GaInMgTe4 (space group I-4) by DFT-HSE06 → cell volume per atom 34.0 A^3/atom
orthorhombic BaSi2 (space group Pnma), -1.6% biaxial strain in the (010) plane by evGW@r2SCAN → theoretical smallest direct gap 1.521 eV; vs measured: BaSi2 (Pnma): smallest direct gap = 1.39 eV (film, 500 nm, 295 K, direct absorption edge from photocurrent spectrum)
AgS2Y (space group C2/m) by DFT-r2SCAN → cell volume per atom 23.4 A^3/atom
BaGa2Mg4Pb (space group P4/mmm) by r2SCAN+rVV10 → ΔHf -0.32 eV atom⁻¹
AgCu3Ir (space group Cm) by DFT-PBEsol (remark: doubtful: it relaxed to a cell whose proportions differ from the given one's by over 8%) → average DOS within approximately ±0.2 eV of the Fermi level 0.517 states/eV per atom, arithmetic mean of the Voigt and Reuss shear moduli 71.55 GPa, polycrystalline Young's modulus (Hill) 190.6 GPa, elastic modulus C11 338.9 GPa, elastic modulus C12 144.3 GPa, elastic modulus C13 112.6 GPa
Al5P2Sb3 (space group C2) by PET-MAD-S 1.6 (machine-learned potential) → bulk modulus K 61 GPa
ordered Sr0.5Ca0.5O2 (space group P2/c) by DFT-r2SCAN (remark: without LO-TO splitting) → highest phonon wavenumber at q = 0 (without LO–TO splitting) 888 cm-1
CInVZr (space group P-3m1) by DFT-PBEsol → lowest zone-center optical phonon frequency (negative if imaginary) 64.77 cm-1, phonon contribution to the basal-plane electrical resistivity at 300 K 34.88 uOhm cm, phonon resistivity ρph parallel to c at T = 300 K 224.0 uOhm cm, e-ph coupling constant 0.559, electron mean free path at 300 K 4.629 nm